## aluminium vanadate (AlVO4) in F-43m, at 4.5 GPa
GGA-PBEsol results
remark: without LO-TO splitting
highest zone-center phonon: 1099 cm⁻¹

## WPt2Al in P4/mmm
r²SCAN results
remark: without LO-TO splitting
highest zone-center phonon: 324 cm⁻¹

## Mg2SO in Cmmm
GGA-PBEsol results
remark: without LO-TO splitting
highest zone-center phonon: 535 cm⁻¹

## rhombohedral bismuth(III) selenide, under uniaxial strain of -4.5% in the [0001] direction
GFN1-xTB (tight binding) results
remark: without LO-TO splitting
highest zone-center phonon: 204 cm⁻¹
expt.: unstrained Bi2Se3 (R-3m): highest zone-centre phonon 174.5 cm⁻¹ (single crystal, Raman scattering)

## titanium(IV) sulfide (TiS2) in P42/mnm
LDA results
remark: without LO-TO splitting
highest zone-center phonon: 422 cm⁻¹

## TiRh2Al3 intermetallic in P4/mmm, +1.5% isotropic strain within the (001) plane
r²SCAN results
remark: without LO-TO splitting
highest zone-center phonon: 401 cm⁻¹

## SnGe in Imm2
LDA results
remark: without LO-TO splitting
highest zone-center phonon: 253 cm⁻¹

## cadmium zirconium lead oxide (CdZrPbO5) in P-1
GGA-PBEsol results
remark: without LO-TO splitting
highest zone-center phonon: 678 cm⁻¹

## barium zirconium selenide (BaZrSe3) in Cmmm
r²SCAN results
remark: without LO-TO splitting
highest zone-center phonon: 233 cm⁻¹

## magnesium silver phosphide (MgAgP) in P4/nmm
r²SCAN results
remark: without LO-TO splitting
highest zone-center phonon: 330 cm⁻¹

## Pb4S3Te in R3m
PET-OMAD-S (machine-learned potential) results
remark: without LO-TO splitting
highest zone-center phonon: 237 cm⁻¹

## GdSnC in P4/nmm
MACE-MPA-0 (machine-learned potential) results
remark: without LO-TO splitting
highest zone-center phonon: 452 cm⁻¹

## Hf2Cr3Mn intermetallic in R-3m
AM05 results
remark: without LO-TO splitting
highest zone-center phonon: 363 cm⁻¹

## tetragonal yttrium oxyfluoride, shear strain of +1.5% between the [110] and [001] directions
GGA-PBEsol results
remark: without LO-TO splitting
highest zone-center phonon: 541 cm⁻¹

## InAl4PSb4 in R3m, on the lattice of GaAl4PSb4
r²SCAN results
remark: without LO-TO splitting
highest zone-center phonon: 438 cm⁻¹

## In5GaP4As2 in P3m1
r²SCAN results
remark: without LO-TO splitting
highest zone-center phonon: 358 cm⁻¹

## cadmium orthogermanate (Cd2GeO4) in C2/m, constrained to the Cd2SnO4 lattice
r²SCAN results
remark: without LO-TO splitting
highest zone-center phonon: 632 cm⁻¹

## delta-gallium(II) selenide, under uniaxial strain of -1% in the [1-100] direction
PET-OMat-S+D3(BJ) (machine-learned potential) results
remark: without LO-TO splitting
highest zone-center phonon: 302 cm⁻¹
expt.: unstrained GaSe (epsilon (2H) layered polytype, P-6m2): highest zone-centre phonon 307.1 cm⁻¹ (294 K, Raman scattering)

## terbium ruthenium boride (TbRu2B2) in I4/mmm
GGA-PBEsol results
remark: without LO-TO splitting
highest zone-center phonon: 565 cm⁻¹

## strontium fluorosilicate (SrSiF6) in R-3, constrained to the CaSiF6 lattice
GGA-PBEsol results
remark: without LO-TO splitting
highest zone-center phonon: 696 cm⁻¹

## delafossite silver indium oxide in R-3m, under uniaxial strain of -1.2% in the [1-100] direction
HSE results
remark: without LO-TO splitting
highest zone-center phonon: 619 cm⁻¹
expt.: unstrained AgInO2 (3-layer polytype, R-3m): highest zone-centre phonon 614 cm⁻¹ (powder, Raman)

## NiAs-type NbS in P63/mmc, -1% uniaxial strain along [1-100]
HISS results
remark: without LO-TO splitting
highest zone-center phonon: 401 cm⁻¹

## Co4PtNi intermetallic in P6/mmm, at 12 GPa
r²SCAN results
remark: without LO-TO splitting
highest zone-center phonon: 316 cm⁻¹

## ordered PbS0.25Te0.75 in C2/m, under uniaxial strain of +0.75% in the [010] direction
r²SCAN results
remark: without LO-TO splitting
highest zone-center phonon: 154 cm⁻¹

## H5NF2 in Imm2
HSE06+D3 results
remark: without LO-TO splitting
highest zone-center phonon: 3469 cm⁻¹

## In3Al2SbS6 in C2/m
r²SCAN results
remark: without LO-TO splitting
highest zone-center phonon: 338 cm⁻¹

## Pd3Zn intermetallic in Pm-3m
HSE results
remark: without LO-TO splitting
highest zone-center phonon: 218 cm⁻¹

## ordered Nb0.4Ta0.6 in C2/m, constrained to the Nb2Mo3 lattice
GGA-PBEsol results
remark: without LO-TO splitting
highest zone-center phonon: 217 cm⁻¹

## lithium lanthanum arsenide (Li3LaAs2) in P-3m1
SevenNet-l3i5 (machine-learned potential) results
remark: without LO-TO splitting
highest zone-center phonon: 352 cm⁻¹

## SnSi4Ge2C in Cm, -4.5% isotropic strain within the (001) plane
PET-OMat-S (machine-learned potential) results
remark: without LO-TO splitting
highest zone-center phonon: 738 cm⁻¹

## BaIn2 intermetallic in Imma, +0.75% isotropic strain within the (001) plane
GGA-PBEsol results
remark: without LO-TO splitting
highest zone-center phonon: 141 cm⁻¹

## HfTi2Os3Al6 intermetallic in Imm2
r²SCAN results
remark: without LO-TO splitting
highest zone-center phonon: 408 cm⁻¹